Computed values

When CrTi3MoN5 (I4mm) (on the lattice of CrTi3ZrN5) is calculated with DFT-LDA, the net magnetization is 0.22 μB per atom.
When intermetallic Fe2IrCo (Cmmm, no. 65) is calculated with DFT (PBEsol), the net magnetization is 1.86 μB per atom.
When intermetallic TaVCo4 (F-43m, no. 216) is calculated with DFT-LDA, the net magnetization is 0.00 μB per atom.
We ran PBE+D3(BJ) on VSClBr (Imm2, no. 44) and found that its net magnetization is 0.25 μB per atom.
We ran SCAN on NiAs-type CrTe (P63/mmc, no. 194) (under uniaxial strain of -1% in the [11-20] direction) and found that its net magnetization is 2.00 μB per atom. In the lab, unstrained CrTe (P63/mmc) shows a saturation moment per atom of 1.2 μB (extrapolated to 0 K).
We ran DFT (PBE) on hexagonal GdH3O3 ((0001) in-plane biaxial strain of -1%) and found that its net magnetization is 1.00 μB per atom. Experimentally, unstrained GdH3O3 (P63/m) has a saturation moment per atom of 0.9986 μB (powder, in a saturating field, 2 K, SQUID magnetisation).
When H4FeNiO4 (P2/m, no. 10) is calculated with optB86b-vdW, the net magnetization is 0.60 μB per atom.
We ran WC on Fe3Au (Pm-3m) and found that its net magnetization is 1.88 μB per atom.
When intermetallic MnRuPt2Ni4 (Pmm2, no. 25) is calculated with DFT (PBE), the net magnetization is 0.99 μB per atom.
When intermetallic MnAg2Sn (Fm-3m, no. 225) (in the MnRh2Sn lattice) is calculated with revPBE+SOC, the net magnetization is 0.97 μB per atom.
When SbVTe4 (P-6m2, no. 187) is calculated with SCAN, the net magnetization is 0.19 μB per atom.
We ran DFT (PBEsol) on LiLaVAs2 (Pmmm) (+3.6% biaxial strain in the (100) plane) and found that its net magnetization is 0.42 μB per atom.